SnCl3 [C2/m]
functional: HSE06+D3
remark: without LO-TO splitting
highest zone-center phonon: 382 cm⁻¹

BaY<sub>2</sub>O<sub>4</sub> [Cmcm, orthorhombic]
functional: PET-MAD-S 1.6 (machine-learned potential)
remark: without LO-TO splitting
highest zone-center phonon: 582 cm⁻¹

Pb<sub>5</sub>Se<sub>4</sub>Te [R-3m, rhombohedral]
functional: PBEsol
remark: without LO-TO splitting
highest zone-center phonon: 144 cm⁻¹

LaHfPd2 [P4/mmm]
functional: MACE-MPA-0 (machine-learned potential)
remark: without LO-TO splitting
highest zone-center phonon: 128 cm⁻¹

CsRbCd<sub>2</sub>P<sub>2</sub> [P-3m1, trigonal]
functional: PET-OMat-S (machine-learned potential)
remark: without LO-TO splitting
highest zone-center phonon: 249 cm⁻¹

LiCu<sub>2</sub>SbS<sub>4</sub> [I-42m, tetragonal]
functional: PBEsol
remark: without LO-TO splitting
highest zone-center phonon: 395 cm⁻¹

wurtz-stannite Ag<sub>2</sub>CdSiS<sub>4</sub>, +1.2% (010) biaxial strain
functional: r2SCAN
remark: without LO-TO splitting
highest zone-center phonon: 516 cm⁻¹

La<sub>2</sub>Fe<sub>2</sub>Al<sub>2</sub>C [C2/m, monoclinic]
functional: PBEsol
remark: without LO-TO splitting
highest zone-center phonon: 844 cm⁻¹

BaSrZn<sub>2</sub>SiGa [P3m1, trigonal]
functional: PBEsol
remark: without LO-TO splitting
highest zone-center phonon: 266 cm⁻¹

MgSn<sub>2</sub>S<sub>3</sub> [I4/mmm, tetragonal]
functional: PBEsol
remark: without LO-TO splitting
highest zone-center phonon: 320 cm⁻¹

calcite-type MgCO<sub>3</sub>, +1.5% (0001) biaxial strain
functional: PBEsol
remark: without LO-TO splitting
highest zone-center phonon: 1434 cm⁻¹
observed: unstrained MgCO3 (R-3c): highest zone-centre phonon 1446 cm⁻¹ (single crystal, Raman)

LiNbO<sub>2</sub> [P6<sub>3</sub>/mmc, hexagonal], +3% [11-20] uniaxial strain
functional: PBEsol
remark: without LO-TO splitting
highest zone-center phonon: 691 cm⁻¹

Al<sub>7</sub>P<sub>2</sub>As<sub>2</sub>Sb<sub>3</sub> [R3m, rhombohedral]
functional: r2SCAN
remark: without LO-TO splitting
highest zone-center phonon: 443 cm⁻¹

LaFe<sub>2</sub>C<sub>2</sub> [I4/mmm, tetragonal], +3% (001) biaxial strain
functional: PBEsol
remark: without LO-TO splitting
highest zone-center phonon: 596 cm⁻¹

Sn<sub>2</sub>SiGe<sub>3</sub> [P3m1, trigonal]
functional: PET-MAD-S 1.6 (machine-learned potential)
remark: without LO-TO splitting
highest zone-center phonon: 346 cm⁻¹

ScGaZnO4 [R3m], on the lattice of InGaZnO4
functional: PBEsol
remark: without LO-TO splitting
highest zone-center phonon: 613 cm⁻¹